First-principles data

* tetragonal CsNaOsO4 [I-4, no. 82]: DFT (r2SCAN) volume 23.3 Å³/atom
* hexagonal MnAl6Sn2 [P-62m, no. 189]: DFT (r2SCAN) volume 18.4 Å³/atom
* trigonal SrRh2O6 [P-31m, no. 162]: hybrid DFT (HSE06) (remark: doubtful) volume 13.7 Å³/atom
* NiAs-type IrSn, -1.5% isotropic strain within the (11-20) plane: PET-OMAD-S (machine-learned potential) volume 19.0 Å³/atom; vs observed: unstrained IrSn (P63/mmc): volume 19.05 Å³/atom (diffraction)
* Ca2SnO4 [Pbam], -1.5% biaxial strain in the (010) plane: MS-B86bl volume 13.3 Å³/atom; vs observed: unstrained Ca2SnO4 (Pbam): volume 13.02 Å³/atom (diffraction)
* orthorhombic K2PdF3I [Amm2, no. 38]: SevenNet-l3i5 (machine-learned potential) volume 22.0 Å³/atom
* hexagonal SrHOCl [P6_3mc, no. 186], +2.25% isotropic strain within the (11-20) plane: MACE-MPA-0 (machine-learned potential) volume 19.9 Å³/atom
* Nb5P [Cmmm]: DFT-PBEsol volume 16.4 Å³/atom
* rhombohedral In7PAs4Sb2 [R3m, no. 160], +1.5% isotropic strain within the (10-10) plane: DFT-PBEsol volume 30.1 Å³/atom
* tetragonal In6GaBi [P4/mmm, no. 123], +3% isotropic strain within the (100) plane: DFT (r2SCAN) volume 26.5 Å³/atom
* tetragonal AgZn2GaO4 [I-42m, no. 121], at p = 8 GPa: hybrid DFT (HSE06) volume 12.1 Å³/atom
* tetragonal TaRhCo2 [P4/mmm, no. 123], -2% isotropic strain within the (100) plane: DFT-PBEsol volume 12.2 Å³/atom